Calculated properties

## rock salt SiC [No. 225]
PET-OMAD-S (machine-learned potential) results
volume: 8.2 Å³/atom
experimental value: SiC (R3m): volume 10.33 Å³/atom (diffraction)

## Fe3GaN [Pm-3m]
PET-OMat-S (machine-learned potential) results
volume: 10.3 Å³/atom